{"formula": "LiPd2Ni9", "sg": "P-3m1", "xc": "r²SCAN+rVV10", "calculated VBM–CBM gap [eV]": 0.00}
{"formula": "Ru2Pt3", "sg": "R-3m", "case": "+2.4% biaxial strain in the (0001) plane, other dimensions held", "xc": "DFT-r2SCAN", "calculated VBM–CBM gap [eV]": 0.00}
{"formula": "SrCuIn2Sn", "sg": "I4mm", "case": "on the lattice of SrAgIn2Sn", "xc": "DFT-HSE06", "calculated VBM–CBM gap [eV]": 0.00}
{"formula": "La3In2Ga", "sg": "P-3m1", "case": "-1.5% uniaxial strain along [11-20]", "xc": "DFT-HSE06", "calculated VBM–CBM gap [eV]": 0.00}
{"formula": "Si3C", "sg": "P3m1", "case": "at 15 GPa", "xc": "GFN1-xTB (tight binding)", "calculated VBM–CBM gap [eV]": 0.00}
{"formula": "Pd2InCu3", "sg": "P4/mmm", "case": "on the lattice of Pd2AgCu3", "xc": "HISS", "calculated VBM–CBM gap [eV]": 0.00}
{"formula": "SnSb2Te4", "sg": "R-3m", "case": "+2.4% biaxial strain in the (0001) plane", "xc": "BEEF-vdW", "calculated VBM–CBM gap [eV]": 0.26}
{"formula": "BaMgS2O8", "sg": "R-3", "case": "+2.4% biaxial strain in the (10-10) plane", "xc": "DFT-HSE06", "calculated VBM–CBM gap [eV]": 7.91}
{"formula": "caesium tungstate (Cs2WO4)", "sg": "I-42m", "xc": "DFT-HSE06", "calculated VBM–CBM gap [eV]": 5.61}
{"formula": "InAlPSb", "sg": "Pmm2", "case": "-3% biaxial strain in the (001) plane", "xc": "r²SCAN0", "calculated VBM–CBM gap [eV]": 1.63}
{"formula": "MgCr2SnO6", "sg": "R3", "case": "on the lattice of MnCr2SnO6", "xc": "DFT-r2SCAN", "calculated VBM–CBM gap [eV]": 2.33}
{"formula": "Ba2BiInS5", "sg": "Cmc21", "xc": "CAM-B3LYP", "calculated VBM–CBM gap [eV]": 5.35, "experimental value": "band gap 1.55 eV"}
{"formula": "ScGaAlN3", "sg": "P3m1", "xc": "DSH", "calculated VBM–CBM gap [eV]": 2.82}
{"formula": "Cr4Ni", "sg": "Fmmm", "xc": "DFT-HSE06", "calculated VBM–CBM gap [eV]": 0.00}
{"formula": "PdIn2", "sg": "I4/mcm", "case": "-1.6% biaxial strain in the (100) plane", "xc": "optB88-vdW", "calculated VBM–CBM gap [eV]": 0.00}
{"formula": "Cd2Ag3", "sg": "Immm", "case": "-1.5% uniaxial strain along [001]", "xc": "DFT-r2SCAN", "calculated VBM–CBM gap [eV]": 0.00}
{"formula": "hexagonal InGaO3", "case": "-2.25% uniaxial strain along [11-20]", "xc": "DD-r²SCANH", "calculated VBM–CBM gap [eV]": 4.41, "experimental value": "unstrained InGaO3 (β-Ga2O3 type, C2/m): band gap 3.3 eV (approximate)"}
{"formula": "AgPbAsO4", "sg": "P-1", "xc": "DFT-HSE06", "calculated VBM–CBM gap [eV]": 3.41}
{"formula": "Cd3Hg2Se5", "sg": "R3m", "case": "+1% biaxial strain in the (10-10) plane, other dimensions held", "xc": "DFT-HSE06", "calculated VBM–CBM gap [eV]": 0.61}
{"formula": "TiNi2Ge", "sg": "P63/mmc", "case": "on the lattice of ZrNi2Ge", "xc": "DFT-HSE06", "calculated VBM–CBM gap [eV]": 0.00}
{"formula": "MgCd2ZnSe4", "sg": "R3m", "case": "on the lattice of MgCd2ZnS4", "xc": "DFT-r2SCAN", "calculated VBM–CBM gap [eV]": 1.74}
{"formula": "Fe2Ga2S5", "sg": "P-3m1", "case": "+1.2% uniaxial strain along [11-20]", "xc": "DFT (LDA)", "remark": "not the ground state", "calculated VBM–CBM gap [eV]": 0.00}
{"formula": "Co2NiRu5", "sg": "I4/mmm", "xc": "DFT-PBEsol", "calculated VBM–CBM gap [eV]": 0.00}
{"formula": "BeMgCd2Te4", "sg": "P-42m", "xc": "TASK", "calculated VBM–CBM gap [eV]": 2.82}
{"formula": "AuFeI4", "sg": "I-4", "xc": "DFT-PBEsol", "remark": "not the ground state", "calculated VBM–CBM gap [eV]": 0.00}
{"formula": "TaNb2N3", "sg": "P4/mmm", "xc": "DFT-HSE06", "calculated VBM–CBM gap [eV]": 0.00}
{"formula": "ZrPt2S2Se4", "sg": "Cm", "xc": "HSE06+D3(BJ)", "calculated VBM–CBM gap [eV]": 1.19}
{"formula": "TiIrGe", "sg": "P-6m2", "case": "-0.75% uniaxial strain along [0001]", "xc": "rVV10", "calculated VBM–CBM gap [eV]": 0.00, "experimental value": "unstrained TiIrGe (Pnma): band gap 0 eV (a metal, no gap)"}
{"formula": "Cd6S5Te", "sg": "Cm", "xc": "DFT-HSE06", "calculated VBM–CBM gap [eV]": 1.16}
{"formula": "Pd2InF8", "sg": "C2/m", "case": "+0.5% uniaxial strain along [010]", "xc": "rMS-RPBEl", "calculated VBM–CBM gap [eV]": 0.00}
{"formula": "beta-Y2Si2O7", "sg": "C2/m", "xc": "AM05", "calculated VBM–CBM gap [eV]": 4.95}
{"formula": "LiNbPtZn", "sg": "F-43m", "xc": "HLE16", "calculated VBM–CBM gap [eV]": 0.00}